According to r²SCAN+U shifted to the HSE06 gap, Ca1 Mg14 O16 V1 (space group Pmmm, no. 47) has a real part of the refractive index for E ∥ a at 589 nm of 1.78, a b-axis refractive index at 589 nm of 1.76 and a refractive index along the c axis at 589 nm of 1.78.
According to r²SCAN+U shifted to the HSE06 gap, Ag1 Fe1 O6 Si2 (space group C2/c, no. 15) has a refractive index (589 nm, 15° from c) of 1.87, a b-axis refractive index at 589 nm of 1.90 and an index of refraction at 589 nm along a principal axis tilted 32° from a of 1.91.
At the r²SCAN shifted to the HSE06 gap level, C5 Cu1 Fe1 N6 O1 (space group I4mm, no. 107) shows a n⊥c (λ = 589 nm) of 1.61 and a refractive index along the c axis at 589 nm of 1.77.
According to r²SCAN shifted to the HSE06 gap, Li3 O4 Ta1 (space group C2/m, no. 12) has an index of refraction at 589 nm along a principal axis tilted 23° from a of 1.85, a b-axis refractive index at 589 nm of 2.00 and a refractive index (589 nm, 36° from c) of 2.07.
According to r²SCAN+rVV10 shifted to the HSE06 gap, Cs3 Ga1 S3 (space group C2/m, no. 12) has a refractive index (589 nm, 32° from c) of 1.97, a b-axis refractive index at 589 nm of 2.02 and an index of refraction at 589 nm along a principal axis tilted 48° from a of 2.06.
According to r²SCAN shifted to the HSE06 gap, F3 Li1 (space group R3̄m, no. 166) has a n⊥c (λ = 589 nm) of 1.33 and a refractive index along the c axis at 589 nm of 2.91.
At the r²SCAN shifted to the HSE06 gap level, K1 O6 Sc1 Se2 (space group P6₃mc, no. 186) shows a n⊥c (λ = 589 nm) of 1.87 and a refractive index along the c axis at 589 nm of 1.69.
At the r²SCAN+rVV10 shifted to the HSE06 gap level, C5H13N3O5 (space group P21) shows a b-axis refractive index at 589 nm of 1.53, a refractive index (589 nm, 6° from c) of 1.60 and a refractive index (589 nm, nearly ⊥ bc plane) of 1.66.
At the r²SCAN shifted to the HSE06 gap level, SmCdB5O10 (space group P21/c) shows an index of refraction at 589 nm along a principal axis tilted 8° from a of 1.75, a b-axis refractive index at 589 nm of 1.77 and an index of refraction at 589 nm almost perpendicular to the ab-plane of 1.78.
At the r²SCAN+U shifted to the HSE06 gap level, MgV3(P2O7)2 (space group P21/c) shows an index of refraction at 589 nm along a principal axis tilted 46° from a of 1.75, a refractive index (589 nm, 24° from c) of 1.75 and a b-axis refractive index at 589 nm of 1.78.
According to r²SCAN+rVV10 shifted to the HSE06 gap, Ba1 S2 Sn1 (space group Pm, no. 6) has a refractive index (589 nm, 51° from c) of 2.79, an index of refraction at 589 nm along a principal axis tilted 36° from a of 2.91 and a b-axis refractive index at 589 nm of 3.68.
At the r²SCAN+rVV10 shifted to the HSE06 gap level, C₈H₅NO₆ (space group C2/c, no. 15) shows a refractive index (589 nm, 45° from c) of 1.58, an index of refraction at 589 nm along a principal axis tilted 35° from a of 1.88 and a b-axis refractive index at 589 nm of 1.89.
According to r²SCAN+rVV10 shifted to the HSE06 gap, Ag2ScGaSe4 (space group I-4) has a n⊥c (λ = 589 nm) of 2.83 and a refractive index along the c axis at 589 nm of 2.85.
According to r²SCAN shifted to the HSE06 gap, Al1 F4 Tl1 (space group I4/mcm, no. 140) has a n⊥c (λ = 589 nm) of 1.73 and a refractive index along the c axis at 589 nm of 1.66.
According to r²SCAN+rVV10 shifted to the HSE06 gap, Na2Ca2US6 (space group C2/m) has an index of refraction at 589 nm almost perpendicular to the ab-plane of 2.34, an index of refraction at 589 nm along a principal axis tilted 8° from a of 2.46 and a b-axis refractive index at 589 nm of 2.52.
At the r²SCAN shifted to the HSE06 gap level, F8 Na2 Rb1 Sn1 (space group P2/m, no. 10) shows a refractive index (589 nm, 9° from c) of 1.36, a b-axis refractive index at 589 nm of 1.36 and a refractive index (589 nm, nearly ⊥ bc plane) of 1.49.
According to r²SCAN+rVV10 shifted to the HSE06 gap, C₆H₈Cl₈N₄Pt (space group Pnnm, no. 58) has a real part of the refractive index for E ∥ a at 589 nm of 1.99, a b-axis refractive index at 589 nm of 1.92 and a refractive index along the c axis at 589 nm of 1.81.
At the r²SCAN+U shifted to the HSE06 gap level, Li5CoCl8 (space group Cmmm) shows a real part of the refractive index for E ∥ a at 589 nm of 1.88, a b-axis refractive index at 589 nm of 1.88 and a refractive index along the c axis at 589 nm of 1.89.
At the r²SCAN+U shifted to the HSE06 gap level, Bi1 Ni1 O3 (space group R3, no. 146) shows a n⊥c (λ = 589 nm) of 4.24 and a refractive index along the c axis at 589 nm of 3.23.
At the r²SCAN+rVV10 shifted to the HSE06 gap level, PbC₁₂N₄H₁₀Br₂ (space group P1̄, no. 2) shows an index of refraction at 589 nm along a principal axis tilted 37° from a of 1.73, a principal refractive index at 589 nm (34° from b) of 1.99 and a refractive index (589 nm, 38° from c) of 2.36.
According to r²SCAN+rVV10 shifted to the HSE06 gap, C2 Ca1 Li2 O6 (space group R3̄, no. 148) has a n⊥c (λ = 589 nm) of 1.67 and a refractive index along the c axis at 589 nm of 1.51.
At the r²SCAN+rVV10 shifted to the HSE06 gap level, C₂₂H₁₈CuN₂O₁₈Yb₂ (space group P1̄, no. 2) shows a refractive index (589 nm, 39° from c) of 1.55, a principal refractive index at 589 nm (25° from b) of 1.66 and a refractive index (589 nm, 53° from c) of 1.80.
At the r²SCAN shifted to the HSE06 gap level, Ce1 Li3 S3 (space group R3̄, no. 148) shows a n⊥c (λ = 589 nm) of 1.99 and a refractive index along the c axis at 589 nm of 2.00.
In the lab, Be2 O4 Si1 (R-3) shows a refractive index of 1.654 (at 589 nm, in the basal plane) and a refractive index of 1.67 (phenacite, single crystal, at 589 nm, along c). At the r²SCAN shifted to the HSE06 gap level, Be2 O4 Si1 (space group R3̄, no. 148) shows a n⊥c (λ = 589 nm) of 1.63 and a refractive index along the c axis at 589 nm of 1.64.